Simulation summary

Q: What does DFT-HSE06 give for orthorhombic ordered Sn0.5Ge0.5S (No. 31)?
A: The calculated minimum vertical band gap is 1.804 eV.

Q: What does DFT-PBE give for Zr2Fe3Ge (P63/mmc)?
A: The average DOS within approximately ±0.4 eV of the Fermi level is 0.591 states/eV per atom, the degree of spin polarisation around E_F is -7.33 % and the largest on-site spin moment is 1.701 Bohr magnetons.

Task: estimate the DFT-HSE06 result for cubic Ag2Cl6LiSc (No. 225) (pressurized to 1.5 GPa).
Answer: calculated minimum vertical band gap 3.167 eV

Task: estimate the DFT-PBE result for orthorhombic ordered Ge0.25Si0.75O2 (No. 71).
Answer: formation energy from the elements -2.35 eV atom⁻¹

Task: estimate the RPBE result for cubic Cl6K2LiSb (No. 225).
Answer: calculated minimum vertical band gap 3.259 eV

Task: estimate the r2SCAN+D3(BJ) result for triclinic CuH12N2O6Sn (No. 2) ((100)-plane biaxial strain: -3%).
Answer: calculated bandgap energy 1.58 eV

Task: estimate the r2SCAN+rVV10 result for monoclinic Al6SSe3Te2 (No. 8).
Answer: hole conductivity effective mass (directional harmonic mean) 0.507 mₑ

Task: estimate the DFT-PBE result for tetragonal Fe2MnNi8Pd (No. 99) (+1.5% strain applied along the [001] axis).
Answer: net magnetic moment μ 1.20 μB per atom

Task: estimate the PBE+D3(BJ) result for trigonal CdSSeZn (No. 156) (+3.6% strain applied along the [0001] axis).
Answer: volume per atom 24.1 Å³ per atom

Q: What does DFT-r2SCAN give for orthorhombic Cu3InO2 (No. 51) (remark: doubtful)?
A: The formation energy from the elements is -0.48 eV atom⁻¹.

Task: estimate the DFT-PBEsol result for NaLaSn2O6 (P4/mmm).
Answer: formation energy from the elements -2.21 eV atom⁻¹

Experimentally, Al4Bi2O9 (Pbam) has a = 7.725, b = 8.116, c = 5.698 Å (300 K, diffraction, on the paper's own axes). Experimentally, unstrained Al4Bi2O9 (Pbam) has a density of 6220 kg/m³.
Task: estimate the DFT-PBEsol result for orthorhombic Al4Bi2O9 (No. 55) ((001)-plane biaxial strain: -1%).
Answer: unit cell dimension a 7.615 Å, lattice parameter b 8.070 Å, c 5.740 Å, crystallographic density D_x 6.307 g cm⁻³, mean distance to the closest neighbouring atom 1.856 Å and minimum distance from Al to its nearest neighbors 1.742 Å

Task: estimate the DFT-PBE result for cubic FeGeNiV (No. 216) (remark: doubtful).
Answer: crystallographic density D_x 8.126 g cm⁻³, mean distance to the closest neighbouring atom 2.509 Å, unit cell dimension a 5.795 Å and mean Ni-site bond distance (CN = 8) 2.509 Å

Q: What does PET-OMAD-S+D3(BJ) (machine-learned potential) give for Y2ScGaN4 (P2/m) (on the lattice of Y2ScInN4) (remark: without LO-TO splitting)?
A: The highest Γ-point phonon frequency is 591 cm-1.

Q: What does DFT-r2SCAN give for a two-dimensional (2D) nanosheet of PS3Ti (remark: doubtful: it includes the strain energy of another functional's geometry)?
A: The formation energy from the elements is -0.83 eV atom⁻¹.

Q: What does SevenNet-0 (machine-learned potential) give for orthorhombic O6PbSnSr2 (No. 25)?
A: The formation energy from the elements is -1.93 eV atom⁻¹.

Task: estimate the MACE-MPA-0 (machine-learned potential) result for tetragonal HfNbO6Pb2 (No. 123) (+1% [001] uniaxial strain, lateral dimensions fixed).
Answer: E_strained − E_unstrained 1.218 meV per atom and uniaxial stress σ (positive in tension) 2.722 GPa

Q: What does PET-OMAD-S (machine-learned potential) give for trigonal ordered Sc0.25Al0.75N (No. 156) (pressurized to 16 GPa)?
A: The volume per atom is 10.5 Å³ per atom.

Experimentally, BrLi (Fm-3m) has a band gap of 7.6 eV (NaCl structure).
Task: estimate the HSE06@PBE result for B1 BrLi.
Answer: calculated minimum vertical band gap 6.162 eV

In experiments on Fe (Im-3m), the volume is 11.78 Å³/atom (diffraction).
Q: What does DFT-PBEsol give for cubic Fe (No. 225)?
A: The volume per atom is 10.0 Å³ per atom.

Q: What does DFT-PBE give for orthorhombic CoFeHfSi2 (No. 57)?
A: The volume per atom is 13.0 Å³ per atom.

Task: estimate the DFT-PBEsol result for Eu2Sc2CAs2 (P-6m2).
Answer: volume per atom 23.1 Å³ per atom

Q: What does DFT-PBEsol give for TaSiC2 (P3m1) (-3.6% uniaxial strain along [0001], other dimensions held)?
A: The average DOS within approximately ±0.2 eV of the Fermi level is 0.236 states/eV per atom, the E_strained − E_unstrained is 20.96 meV per atom and the uniaxial stress σ (positive in tension) is -15.51 GPa.

Q: What does PET-OMat-S (machine-learned potential) give for NdFeCuSi3 (P-6m2)?
A: The elastic constant C44 is 67.67 GPa, the Poisson's ratio (Voigt–Reuss–Hill average) is 0.282, the v_L (polycrystal) is 5.759 km s⁻¹, the polycrystalline transverse sound velocity is 3.171 km s⁻¹ and the elastic Debye temperature θ_D is 426.2 K.